{"formula": "orthorhombic InPO4", "sg": "Pnma", "xc": "hybrid DFT (HSE06)", "volume [Å³/atom]": 12.5, "experiment": "InPO4 (Cmcm): volume 11.75 Å³/atom (diffraction)"}
{"formula": "hexagonal ordered Hf0.25Zr0.75C", "sg": "P-6m2", "xc": "DFT (r2SCAN)", "volume [Å³/atom]": 13.1}